{"formula": "Zn3Sb2O8", "sg": "C2/c, no. 15", "xc": "vdW-DF2", "remark": "doubtful: it includes the strain energy of another functional's geometry", "heat of formation [eV/atom]": -1.32}
{"formula": "CrI2", "sg": "P21, no. 4", "case": "+4.5% (010) biaxial strain", "xc": "PBE+D3(BJ)", "CBM effective mass [m0]": 1.08}
{"formula": "Mn2HgSi", "sg": "P4/mmm", "xc": "DFT (PBE)", "calculated bandgap energy [eV]": 0.00}
{"formula": "B3P2As", "sg": "Cmc21, no. 36", "xc": "GLLB-SC", "calculated bandgap energy [eV]": 1.58}
{"formula": "Fe4PtPdNi2", "sg": "Pmm2, no. 25", "xc": "DFT (PBEsol)", "net spin moment [μ_B/atom]": 1.62}
{"formula": "ScInO3", "sg": "R-3, no. 148", "xc": "hybrid DFT (HSE06)", "calculated bandgap energy [eV]": 5.11}
{"formula": "PtNiGe2", "sg": "Pmc21, no. 26", "case": "+3.6% (001) biaxial strain, out-of-plane dimension fixed", "xc": "DFT (PBE)", "near-Fermi-level density of states (DOS, window half-width ≈ 0.2 eV) [states/eV per atom]": 0.351, "average in-plane stress (σ_xx + σ_yy)/2 (tensile > 0) [GPa]": 8.202}
{"formula": "TiO2", "sg": "Fd-3m", "case": "+2.4% biaxial strain in the (001) plane", "xc": "MACE-MPA-0 (machine-learned potential)", "mean atomic volume [Å3/atom]": 25.0, "lab value": "unstrained TiO2 (P42/mnm): volume = 10.40 Å³/atom (diffraction)"}